Measurements on HgCs2Cl4 (Pnma) find a volume of 35.76 Å³/atom (295 K, diffraction). According to BEEF-vdW, HgCs$_2$Cl$_4$ (space group Pnma, #62) has a volume of 39.9 Å³/atom.
In the lab, NaBa2Cu3S5 (C2/m) shows a volume of 21.35 Å³/atom (293 K, diffraction). According to optB88-vdW, NaBa2Cu3S5 (space group C2/m) has a volume of 21.4 Å³/atom.
Experimentally, FeCO3 (R-3c) has a volume of 9.75 Å³/atom (diffraction). According to DFT-HSE06, calcite-type FeCO$_3$ has a volume of 9.8 Å³/atom.
According to optB88-vdW, MnPb$_2$O$_4$ (space group P$\bar{4}$2$_1$c, #114) (remark: in its own antiferromagnetic order) has a magnetic moment of 0.00 μB/atom.
As measured, AgIO3 (Pca21) has a formation enthalpy of -40.9 kcal/mol (298 K). According to RPBE, AgIO3 (space group Pca21) has a formation energy of -0.15 eV/atom.
At the DFT-r2SCAN level, orthorhombic PbCsBr$_3$ shows a formation energy of -1.50 eV/atom.
According to DFT-PBE, Ce3Pd3Bi4 (space group I-43d) has a volume of 25.5 Å³/atom.
Experimentally, AuCsI3 (I4/mmm) has a volume of 41.49 Å³/atom (297 K, diffraction). At the DFT-r2SCAN level, tetragonal AuCsI$_3$ perovskite shows a volume of 42.8 Å³/atom.